First-principles data

At the DFT-PBE level, BaPbSn₂O₆ (P4/nbm, No. 125) shows a conduction-band effective mass of 0.51 m0.
According to DFT-PBEsol, β-Sn₃N₄ (uniaxial strain ε = +2% along [0001]) has a lattice constant a of 8.781 Å, a cell length c of 3.504 Å, a theoretical density of 5.850 g/cm³, a mean nearest-neighbor separation of 2.035 Å, a minimum first-shell distance around Sn of 2.024 Å and a largest Sn–ligand distance in the first coordination shell of 2.064 Å. Experimentally, unstrained Sn3N4 (γ, spinel, Fd-3m) has a density of 7.42 g/cm³.
According to DFT-PBEsol, Nb2W2As3P5 (Cm) (+2% uniaxial strain along [010]) has an E(ε) − E(0) of 4.382 meV/atom and a σ_uniaxial (tensile > 0) of 4.164 GPa.
According to DFT-PBE, KNi₂In₉ (P6/mmm, No. 191) has a lattice constant a of 8.874 Å and a cell length c of 4.376 Å. In the lab, it shows a = 8.791, c = 4.238 Å (293 K, diffraction).
According to DFT-PBEsol, RuCo₃GeSi₃ (R3, No. 146) ((0001) in-plane biaxial strain of -1.5%) has an electronic density of states near the Fermi level (within about 0.2 eV) of 0.571 states/eV per atom, a spin polarisation of the electronic states near the Fermi level of -35.69 %, a maximum local spin moment of 0.270 Bohr magnetons, an E(ε) − E(0) of 6.208 meV/atom and a mean in-plane stress σ∥ (positive = tensile) of -5.948 GPa.
According to rev-vdW-DF2, Ge₂As₂Te₅ (P-3m1, No. 164) has an atomic volume of 27.6 Å^3/atom.
At the DFT-PBEsol level, PbTiO₂Se (P4mm, No. 99) shows an E_form of -1.81 eV per atom.
At the PBE+D3(BJ) level, As₂SeTe₂ (R-3m, No. 166) (remark: doubtful: the gap is so narrow that the bands may be inverted) shows a conduction-band effective mass of 0.07 m0.
At the DFT-PBEsol level, ordered GaP₀.₄As₀.₆ (R3m, No. 160) shows a hole conductivity effective mass (directional harmonic mean) of 0.125 m0.
According to DFT-r2SCAN, NiAs-type PtSn (P63/mmc) has an atomic volume of 20.3 Å^3/atom. When it is measured, the volume is 19.78 Å³/atom (diffraction).
At the DFT (LDA) level, Sc₂GaN₃ (P-3m1, No. 164) shows an E_form of -1.70 eV per atom.
According to SevenNet-0 (machine-learned potential), a 2D form of BiInTe₃ has a mean in-plane stiffness (2D Young's modulus) of 31.29 N/m.
At the HSE06@PBE level, ZnIn2Te4 (I-4) shows a calculated Eg (direct) of 1.575 eV. In the lab, it shows a smallest direct gap of 1.87 eV (reflectivity).
According to HSE06@PBE, ZrHfPtSe₆ (R3, No. 146) has a calculated band gap of 1.13 eV.
At the DFT-PBE level, HfZr₂TiO₈ (Amm2, No. 38) shows a calculated band gap of 2.76 eV.
According to PBEsol+D3(BJ), InGaAsSb (Pmm2, No. 25) ((001) in-plane biaxial strain of +1.5%) has an E(ε) − E(0) of 2.842 meV/atom and a mean in-plane stress σ∥ (positive = tensile) of 1.086 GPa.
According to PET-OMat-S (machine-learned potential), Ge₃Si₂C (P3m1, No. 156) ((11-20) in-plane biaxial strain of +2%) has an E(ε) − E(0) of 8.231 meV/atom and a mean in-plane stress σ∥ (positive = tensile) of 3.432 GPa.
According to PET-MAD-S 1.6+D3(BJ) (machine-learned potential), Ca₃WO₆ (R-3, No. 148) has an atomic volume of 13.7 Å^3/atom. Experimentally, Ca3WO6 (P21/c) has a volume of 12.91 Å³/atom (diffraction).
According to DFT-PBE, Pb₂HfZrO₆ (R3m, No. 160) (at a pressure of 3 GPa) has an atomic volume of 14.5 Å^3/atom.
At the WC level, TiPt3Al8 (C222) shows an electronic density of states near the Fermi level (within about 0.4 eV) of 0.480 states/eV per atom.
According to DFT-PBE, SnZrO₃ (Pm-3m, No. 221) (cell parameters taken from PbZrO₃) has a conduction-band effective mass of 0.25 m0.
According to DFT-PBE, MgCuSbBr (P4/mmm, No. 123) has an E_form of -0.20 eV per atom.
According to DFT-PBEsol, CrCoBr₄ (Cmmm, No. 65) (at a pressure of 2 GPa) has an electronic density of states near the Fermi level (within about 0.2 eV) of 0.695 states/eV per atom, a spin polarisation of the electronic states near the Fermi level of 99.85 % and a maximum local spin moment of 3.103 Bohr magnetons.
At the DFT-PBE level, Co₃Ni₄Cu (P4mm, No. 99) (uniaxial strain ε = +1% along [100]) shows a magnetic moment per atom of 0.92 Bohr magnetons per atom.
According to r2SCAN+D4, WZ InP (uniaxial strain ε = -1% along [0001]) (remark: doubtful) has a static dielectric constant κ of 11.9. Measurements on unstrained InP (zincblende, F-43m) find a static permittivity of 12.4 (298 K).
According to r2SCAN+rVV10, PbSb2O6 (R3) has an atomic volume of 14.4 Å^3/atom. Measurements on PbSb2O6 (P-31m) find a volume of 14.49 Å³/atom (diffraction).
According to DFT-PBE, ordered Sn₀.₂Si₀.₈ (Cm, No. 8) ((010) in-plane biaxial strain of -1%) has a largest Sn–ligand distance in the first coordination shell of 2.600 Å and a strain component in the direction normal to (010) of 0.519 %.
At the PBE0 level, HgTe (F-43m) (+0.8% uniaxial strain along [001]) shows a calculated band gap of 0.00 eV. When unstrained HgTe (zincblende, F-43m) is measured, the band gap is 0.0 eV (298 K, zero-gap, direct).
According to DFT-PBEsol, In₂ScAlN₄ (P3m1, No. 156) has a theoretical density of 5.342 g/cm³, a mean nearest-neighbor separation of 2.036 Å, a lattice constant a of 3.427 Å, a cell length c of 10.93 Å and a ⟨dNN⟩ (Sc site, 4-fold coordination) of 2.078 Å.
According to B3LYP, Sr₂TiSnO₆ (Fm-3m, No. 225) has a calculated Eg (direct) of 4.955 eV.
At the DFT-r2SCAN level, AlBiO₄ (I-4, No. 82) (remark: doubtful: it includes the strain energy of another functional's geometry) shows an energy difference ΔE with respect to the P3221 phase of 34.16 meV/atom.
At the DFT-r2SCAN level, YLi3 (Fm-3m) shows an electronic density of states near the Fermi level (within about 0.2 eV) of 1.109 states/eV per atom, a Fermi velocity averaged over the Fermi surface of 3.191 10⁵ m/s, an elastic modulus C11 of 15.47 GPa, an elastic modulus C12 of 23.87 GPa and an elastic modulus C44 of 1.37 GPa.